First-principles data

SrCeO3 (space group P3m1), (0001) plane strained biaxially by -3% by GGA-PBE => static dielectric constant 22.7
Pt4GeV (space group P-6m2) by LDA => electronic DOS in a window of about ±0.2 eV centered on the Fermi energy 0.971 states/eV per atom, spin polarization P close to the Fermi level 28.97 %, largest single-site spin moment (m_max) 0.875 Bohr magnetons
vacancy-ordered double perovskite K2PtBr6 by MACE-MPA-0 (machine-learned potential) => average volume per atom 33.6 Å³ per atom [experiment: volume 30.80 Å³/atom (diffraction)]
wurtzite GaN (space group P63mc), -1.2% uniaxial strain along [1-100] by GFN1-xTB (tight binding) => energy relative to the unstrained structure 0.859 meV/atom, uniaxial stress (tension positive) -1.769 GPa
C15 ZrMn2 (space group Fd-3m), spins alternating (001) planes by LDA (remark: doubtful: it includes the strain energy of another functional's geometry) => energy difference ΔE with respect to the ferromagnetically initialised state 52.60 meV per Mn atom
Mg2Zn3O5 (space group R3m), external pressure of 3 GPa by GGA-PBEsol => volume strain εV -2.094 %
In2GaAl4P7 (space group Imm2) by MACE-MPA-0 (machine-learned potential) => formation enthalpy -0.47 eV per atom
K4InTaCl12 (space group R-3m), +1.5% biaxial strain in the (0001) plane by GGA-PBEsol => energy relative to the unstrained structure 0.314 meV/atom, direction-averaged in-plane stress σip (positive for tension) 0.322 GPa
ZrPtGe2 (space group Pmn21), strained +1.5% in shear between [010] and [100] by GGA-PBE => electronic DOS in a window of about ±0.2 eV centered on the Fermi energy 0.409 states/eV per atom, energy relative to the unstrained structure 0.739 meV/atom, shearing stress 0.867 GPa
2H-Ge, (0001) plane strained biaxially by +2.4% by GGA-PBE => energy relative to the unstrained structure 12.14 meV/atom, direction-averaged in-plane stress σip (positive for tension) 3.248 GPa
Y3In2Al3N8 (space group Cm) by GGA-PBEsol => distance from nitrogen to the closest atom in its first coordination shell 2.058 Å, longest N–neighbour distance in the first coordination sphere 2.480 Å
Mg2ZnO3 (space group P-3m1), -1% strain applied along the [0001] axis by GGA-PBEsol => energy relative to the unstrained structure 0.934 meV/atom, uniaxial stress (tension positive) -2.928 GPa
W3MoSe6Te2 (space group Pmm2), -2% strain applied along the [001] axis by HSE06@PBE => theoretical smallest direct gap 1.329 eV
L12 MnNi3 (space group Pm-3m) by MEAM (force field) => lowest optical phonon frequency at Γ (imaginary shown as negative) 212.7 cm^-1
Hf3ZrO8 (space group P-42m), +2% (001) biaxial strain, out-of-plane dimension fixed by GGA-PBEsol => energy relative to the unstrained structure 15.77 meV/atom, direction-averaged in-plane stress σip (positive for tension) 11.62 GPa
WMoTe4, sheet, -1.2% biaxial strain in its plane by GGA-PBEsol => average nearest-neighbor distance ⟨dNN⟩ 2.696 Å, vertical distance between the top and bottom atoms 3.646 Å, distance from tungsten to the closest atom in its first coordination shell 2.699 Å, longest W–neighbour distance in the first coordination sphere 2.701 Å
Sn2GeSi7 (space group Imm2), +3% shear strain between [001] and [100] by r²SCAN (remark: doubtful: the gap is so narrow that the bands may be crossed or inverted) => theoretical smallest direct gap 0.122 eV
InSe, two-dimensional crystal by vdW-DF-C09 => electron effective mass 0.19 mₑ
MnCoNi (space group I4mm) by r²SCAN => electronic DOS in a window of about ±0.4 eV centered on the Fermi energy 1.032 states/eV per atom, largest single-site spin moment (m_max) 3.094 Bohr magnetons
MnGa2SiO6 (space group P-6m2) by GGA-PBEsol => electronic DOS in a window of about ±0.2 eV centered on the Fermi energy 0.150 states/eV per atom, spin polarization P close to the Fermi level 3.63 %, largest single-site spin moment (m_max) 3.884 Bohr magnetons
TaC (space group Fm-3m), lattice parameters set to VC values by GGA-PBE => electronic DOS in a window of about ±0.2 eV centered on the Fermi energy 0.254 states/eV per atom, ⟨vF⟩ 10.98 10⁵ m/s, arithmetic mean of the Voigt and Reuss shear moduli 370.6 GPa, Young's modulus (Voigt–Reuss–Hill average) 956.2 GPa, C11 1687 GPa, C12 294.7 GPa [experiment: unstrained TaC (B1, Fm-3m): shear modulus 220 GPa (300 K); unstrained TaC (face-centered cubic, Fm-3m): Young's modulus 537 GPa]
Sn2Ge3Si7 (space group Cm) by SevenNet-l3i5 (machine-learned potential) => formation enthalpy 0.09 eV per atom
CuAl3 (space group P4/mmm) by r²SCAN => electronic DOS in a window of about ±0.2 eV centered on the Fermi energy 0.279 states/eV per atom, ⟨vF⟩ 11.50 10⁵ m/s
Y2Pt2SiTe (space group R3m) by PET-OMat-S (machine-learned potential) => arithmetic mean of the Voigt and Reuss shear moduli 31.75 GPa, Young's modulus (Voigt–Reuss–Hill average) 84.96 GPa, C11 128.2 GPa, C12 71.44 GPa, C13 63.34 GPa, C33 133.0 GPa
GaAlAs2 (space group Cm), chemically ordered, Cm by GGA-PBE => theoretical band gap 0.74 eV
La2FeSnS6 (space group Fm-3m) by GGA-PBEsol => calculated density 5.156 g/cm³, average nearest-neighbor distance ⟨dNN⟩ 2.468 Å, lattice parameter a 9.400 Å, ⟨dNN⟩ (Sn site, 6-fold coordination) 2.478 Å
Sb4Se2STe3 (space group Cm), +4.5% biaxial strain in the (010) plane, other dimensions held by PBEsol+D3(BJ) (remark: doubtful: the average over energy may be far from the value at the Fermi level itself, and can even change the other way) => electronic DOS in a window of about ±0.2 eV centered on the Fermi energy 0.202 states/eV per atom
wurtzite HgS, -3.6% strain applied along the [11-20] axis by PET-MAD-S 1.6 (machine-learned potential) => average volume per atom 25.9 Å³ per atom [experiment: unstrained HgS (F-43m): volume 25.05 Å³/atom (diffraction)]
GaAl4As5 (space group R3m), +2.4% uniaxial strain along [0001] by LDA => average volume per atom 22.6 Å³ per atom
TiRuIrAl (space group P4mm), (110) plane strained biaxially by +1.2% by GGA-PBE => energy relative to the unstrained structure 5.179 meV/atom, direction-averaged in-plane stress σip (positive for tension) 4.841 GPa
GeHfCSn (space group R3m) by GGA-PBE => electronic DOS in a window of about ±0.2 eV centered on the Fermi energy 0.476 states/eV per atom
Sc3C2I (space group P-3m1) by r²SCAN => electron effective mass 0.50 mₑ